Calculated properties

formula; symmetry; system; functional; calculated band-gap energy [eV]; lab value
Rb2PdCl3I; Amm2; -; r2SCAN; 1.30; -
Ge3Si2C; P3m1, No. 156; (11-20) facet, 7.4 Å film; r2SCAN; 0.00; -
Ta2Nb; I4/mmm; (100) surface, 8.2 Å film; HSE06; 0.00; -
EuIn4; -; (110) film, about 9 Å thick, with Sn for the outermost In; PBEsol; 0.00; -
ZnHg2Se3; P3m1, No. 156; (11-20) facet, 8.4 Å film; HSE06; 1.66; -
Bi2AuAs; -; (11-20) film, about 10 Å thick (on the ordered crystal's own axes); r2SCAN; 0.00; -
TiW2HfO8; Immm, No. 71; (001) facet, 6.9 Å film; HSE06; 0.00; -
BaMg2AgZn; I4mm; (100) surface, 4.6 Å film; HSE06; 0.00; -
Ti2HfO; -; (100) film, about 9 Å thick (on the ordered crystal's own axes), with Ge for the outermost Ti; HSE06; 0.00; -
SnHgCs2Te4; I-42m, No. 121; (100) facet, 4.5 Å film; HISS; 2.45; -
GaZn2Sc3; P4/mmm, No. 123; -; HSE06; 0.00; -
Al4NiSc2Ge2; I4/mmm, No. 139; -; LDA; 0.00; -
scheelite-type CaMoO4; I41/a; (001) surface, 5.7 Å film; HSE06@PBE; 5.51; bulk CaMoO4 (I41/a): band gap = 4.76 eV (single crystal, optical absorption edge)
Po3Bi2; R-3m, No. 166; sheet, 3 layers; HSEsol; 0.29; -
Fe2Ir; C2/m; -; BEEF-vdW; 0.00; -
CdCaPH; P63mc, No. 186; (11-20) facet, 10.5 Å film; HSE06; 2.07; -
Bi2NiAu; P-3m1, No. 164; (10-10) facet, 15.0 Å film; r2SCAN; 0.00; -
Ti2N2S; Cmc21, No. 36; -; HSE06; 2.14; -
Ni5Ir; Amm2, No. 38; (010) facet, 6.4 Å film; HSE06; 0.00; -
Pd2Y7S2; -; (010) film, about 15 Å thick (on the ordered crystal's own axes); HSE06; 0.00; -
AlAg2; C2/m, No. 12; (100) facet, 19.8 Å film; OFR2; 0.00; -
CrMoW; P3m1, No. 156; (11-20) facet, 4.3 Å film; HSEsol+SOC; 0.00; -
PbK2SeTe; P21/m, No. 11; -; HSEsol; 1.54; -
Ba3O; Cmme, No. 67; (110) facet, 6.0 Å film; PBEsol+D3(BJ); 0.00; -
Ga2IrSc; -; (110) film, about 8 Å thick (on the ordered crystal's own axes), with Mg for the outermost Sc; HSE06; 0.00; -
Cs2Y2S3Te; P3m1; -; HISS+SOC; 1.68; -
CuAgYLa; P4mm, No. 99; (110) facet, 7.5 Å film; HSE06; 0.00; -
Ni5Al; -; (010) film, about 11 Å thick ({110} on the underlying cubic axes), with Cu for the outermost Ni; HSE06; 0.00; -
NiPtCoSi3; R3m, No. 160; (11-20) facet, 7.4 Å film; r2SCAN+rVV10; 0.00; -
BaBiBO4; C2/m; (110) surface, 9.5 Å film; r2SCAN; 2.87; -
Al5Cu3NiCo; P4mm, No. 99; -; PBEsol+DMFT; 0.00; -
SnTe2; P-3m1, No. 164; (0001) facet, 11.4 Å film; PBEsol; 0.00; -